{"compound": "cubic Nd3SbTe3", "space_group": "P2_13", "method": "DFT (PBEsol)", "cell volume per atom [Å³ per atom]": 29}
{"compound": "cubic Ru2ZrAl", "space_group": "Fm-3m", "method": "HSE06 hybrid DFT", "cell volume per atom [Å³ per atom]": 15}
{"compound": "orthorhombic CaYGe3", "space_group": "Pmmn", "method": "r2SCAN meta-GGA", "cell volume per atom [Å³ per atom]": 23}
{"compound": "monoclinic CsTi9N12", "space_group": "C2/m", "method": "r2SCAN+rVV10", "cell volume per atom [Å³ per atom]": 13}
{"compound": "monoclinic vanadium sesquisulfide", "space_group": "P2_1/m", "method": "r2SCAN+rVV10", "cell volume per atom [Å³ per atom]": 17}
{"compound": "trigonal silver(I) iodide", "space_group": "P-3m1", "experimental value": "AgI (P6mm): volume = 34.45 Å³/atom (diffraction)", "method": "HSE06+D3", "cell volume per atom [Å³ per atom]": 31}
{"compound": "K2Mo2O7", "space_group": "P-1", "experimental value": "volume = 15.79 Å³/atom (diffraction)", "method": "r2SCAN meta-GGA", "cell volume per atom [Å³ per atom]": 16}
{"compound": "orthorhombic La2Th2TiN5", "space_group": "Immm", "method": "r2SCAN meta-GGA", "cell volume per atom [Å³ per atom]": 17}
{"compound": "triclinic Ti5Sn3F30", "space_group": "P1", "method": "r2SCAN+U+rVV10", "cell volume per atom [Å³ per atom]": 16}
{"compound": "CoOs3As8", "space_group": "P2/m", "method": "r2SCAN meta-GGA", "cell volume per atom [Å³ per atom]": 17}
{"compound": "Ba4N2I", "space_group": "R-3m", "method": "r2SCAN+rVV10", "cell volume per atom [Å³ per atom]": 33}
{"compound": "orthorhombic LaY(BO3)2", "space_group": "Pmn2_1", "method": "r2SCAN meta-GGA", "cell volume per atom [Å³ per atom]": 12}
{"compound": "mullite-type Bi2Ga4O9", "experimental value": "volume = 11.52 Å³/atom (293 K, diffraction)", "method": "r2SCAN meta-GGA", "cell volume per atom [Å³ per atom]": 13}
{"compound": "rhombohedral Ba2PI", "space_group": "R-3m", "method": "r2SCAN+rVV10", "cell volume per atom [Å³ per atom]": 40}
{"compound": "Th4TiN5", "space_group": "Immm", "method": "DFT (PBEsol)", "cell volume per atom [Å³ per atom]": 16}
{"compound": "orthorhombic Y3Ni2CuSi5Se", "space_group": "Pmmn", "method": "r2SCAN meta-GGA", "cell volume per atom [Å³ per atom]": 17}
{"compound": "orthorhombic SnSi23O48", "space_group": "Cmmm", "method": "r2SCAN meta-GGA", "cell volume per atom [Å³ per atom]": 8}
{"compound": "cubic cadmium(II) oxide", "space_group": "Fm-3m", "experimental value": "volume = 12.94 Å³/atom (diffraction)", "method": "r2SCAN meta-GGA", "cell volume per atom [Å³ per atom]": 13}
{"compound": "monoclinic Pb3Mg2Nb4O18", "space_group": "P2_1", "method": "r2SCAN meta-GGA", "cell volume per atom [Å³ per atom]": 12}
{"compound": "orthorhombic Cr4AlB5", "space_group": "Cmcm", "method": "r2SCAN meta-GGA", "cell volume per atom [Å³ per atom]": 9}
{"compound": "orthorhombic GeRuO4", "space_group": "Cmmm", "method": "r2SCAN meta-GGA", "cell volume per atom [Å³ per atom]": 10}
{"compound": "Rb6Li2Cu4Te3S3", "space_group": "Amm2", "method": "r2SCAN meta-GGA", "cell volume per atom [Å³ per atom]": 35}
{"compound": "ZnAl12", "space_group": "R-3", "method": "r2SCAN meta-GGA", "cell volume per atom [Å³ per atom]": 16}
{"compound": "Gd8Ti4O19", "space_group": "P-1", "method": "r2SCAN meta-GGA", "cell volume per atom [Å³ per atom]": 14}
{"compound": "tetragonal Na2Pd2N", "space_group": "P4/mmm", "method": "r2SCAN meta-GGA", "cell volume per atom [Å³ per atom]": 16}
{"compound": "orthorhombic Pd3SnGeSb", "space_group": "Pnma", "method": "r2SCAN meta-GGA", "cell volume per atom [Å³ per atom]": 19}
{"compound": "PbHf(BO3)2", "space_group": "R-3", "method": "r2SCAN meta-GGA", "cell volume per atom [Å³ per atom]": 12}
{"compound": "orthorhombic ZnAl6GeP8", "space_group": "Pmn2_1", "method": "r2SCAN meta-GGA", "cell volume per atom [Å³ per atom]": 20}
{"compound": "cubic UHf3C4", "space_group": "Pm-3m", "method": "r2SCAN meta-GGA", "cell volume per atom [Å³ per atom]": 13}
{"compound": "Y5Si4", "space_group": "Pnma", "method": "DFT-LDA", "cell volume per atom [Å³ per atom]": 22}
{"compound": "Ac2Si2S7", "space_group": "Pc", "method": "r2SCAN meta-GGA", "cell volume per atom [Å³ per atom]": 24}
{"compound": "monoclinic Cr6C5", "space_group": "C2/m", "method": "r2SCAN meta-GGA", "cell volume per atom [Å³ per atom]": 10}